DFT results

Within r2SCAN meta-GGA, Sn₄PbSe₅S (space group C2/m) is found to have a cell volume per atom of 27.5 Å³ per atom.
Ca at the Ba position (Ca_{Ba}) (18-fold site) in Ba₃Ir₄Ge₁₆ (space group Fmmm) (1 in every 6 substituted) was studied in PET-OMAD-S (machine-learned potential), where its substitutional energy equals 0.69 eV.
Neutral Y on the Sc site (Y_{Sc}) in YScZn₆ (space group P4/mmm) (calculated in a cell of 32 atoms) was studied in r2SCAN meta-GGA, where its mean density of states in a window of roughly ±0.4 eV centred on E_F equals 0.275 states/eV per atom.
BiCrF₆ (space group R-3) was studied in DFT (PBEsol), where its largest atomic spin magnetic moment equals 2.496 Bohr magnetons.
A neutral interstitial Cu atom (Cuᵢ) in Mn₂GeI₆ (space group P-31m) (calculated in a cell of 27 atoms) was studied in r2SCAN meta-GGA (remark: not the ground state), where its theoretical widest gap in the density of states around E_F equals 1.155 eV and its theoretical E_gap (HOMO-LUMO) equals 0.669 eV.
Within TM, a neutral Hf vacancy (site 2 of 2) in Hf3ZrRu4 (space group Pmmm) (32-atom cell) is found to have a mean density of states in a window of roughly ±0.4 eV centred on E_F of 0.315 states/eV per atom.
S substituting for Br (site 1 of 3) in C6NH6Br3 (space group P21/m) (1 in 6) was studied in rev-vdW-DF2, where its total spin moment m_s of the cell equals 1 Bohr magnetons and its largest atomic spin magnetic moment equals 0.333 Bohr magnetons.
Within HSE12s, the (100) facet of orthogersdorffite (NiAsS) (thickness t = 11.2 Å) is found to have a work function Φ of 5.39 eV.
Within r²SCAN+SOC, the HfPdCu (110) surface (space group I4mm) (thickness t = 11.9 Å) is found to have a work function Φ of 4.41 eV.
the TiIrAl₂ (100) surface (space group I-4m2) (thickness t = 9.7 Å) was studied in MS-B86bl, where its work function Φ equals 4.28 eV.
A sheet of Nb2WS4Se2 was studied in vdW-DF3-opt2 (remark: doubtful), where its work function Φ equals 6.16 eV.
Within HISS, a slab cut parallel to the (100) plane of CuGa₂AsTe₂ (thickness: approx. 10 Å, indexing: ordered cell) is found to have a theoretical lowest direct bandgap of 0.649 eV.
Hf at the Ti position (Hf_{Ti}) in TiV (space group P4/nmm) (1 in every 16 substituted) was studied in rev-vdW-DF2, where its mean density of states in a window of roughly ±0.4 eV centred on E_F equals 1.558 states/eV per atom.
Ti₃B₂ (space group P4/mbm) was studied in r²SCAN+rVV10, where its mean density of states in a window of roughly ±0.4 eV centred on E_F equals 0.924 states/eV per atom.
SrCuSF (space group P4/nmm) was studied in DD-r²SCANH, where its theoretical widest gap in the density of states around E_F equals 3.589 eV and its theoretical E_gap (HOMO-LUMO) equals 3.589 eV. Experiment gives SrCuSF (P4/nmm) a band gap of 3.1 eV.
the VRu₃ (111) surface (space group Pm-3m) (thickness t = 13.0 Å) was studied in DFT (PBEsol), where its work function Φ equals 4.87 eV.
Within DFT-LDA, Au substituting for Fe (next to 8 Al and 4 Fe) in Fe3Al4 (space group C2/m) (11.1% Au) is found to have a mean density of states in a window of roughly ±0.4 eV centred on E_F of 0.701 states/eV per atom, an electron spin polarization in an energy window around E_F of -28.50 %, a total spin moment m_s of the cell of 11.39 Bohr magnetons and a largest atomic spin magnetic moment of 1.613 Bohr magnetons.
The neutral Zn vacancy (V_{Zn}) (site 1 of 2) in PdZn₃ (space group I4/mmm) (calculated in a cell of 36 atoms) was studied in DFT (PBEsol), where its mean density of states in a window of roughly ±0.4 eV centred on E_F equals 0.265 states/eV per atom.
Within TM, the HfNiAuAl (10-10) surface (space group P-3m1) (thickness t = 11.0 Å) (remark: doubtful: it includes the strain energy of another functional's geometry) is found to have a surface energy per unit area of 2.55 J/m².
Ti at the Hf position (Ti_{Hf}) (site 2 of 2) in BaHf₃N₄ (space group P6₃/mmc) (1 in every 18 substituted) was studied in PET-MAD-S 1.6 (machine-learned potential), where its substitutional energy equals 0.48 eV.
Li₂InSbSe₄ (space group I-4m2) was studied in DFT-LDA, where its mean density of states in a window of roughly ±0.2 eV centred on E_F equals 0.127 states/eV per atom.
Within r2SCAN meta-GGA, LaLuCu₂O₂Se₂ (space group P4mm) is found to have a theoretical widest gap in the density of states around E_F of 1.479 eV and a theoretical E_gap (HOMO-LUMO) of 1.479 eV.
Hf₂Ni₂Sn (space group P4₂/mnm) was studied in r²SCAN+rVV10, where its theoretical band-gap energy equals 0.00 eV.
Within vdW-DF, the neutral Bi vacancy (V_{Bi}) in Ge₂BiGaTe₅ (space group R3m) (pure-element reservoirs, 36-atom supercell) (remark: doubtful: it includes the strain energy of another functional's geometry) is found to have an energy of formation of 0.74 eV.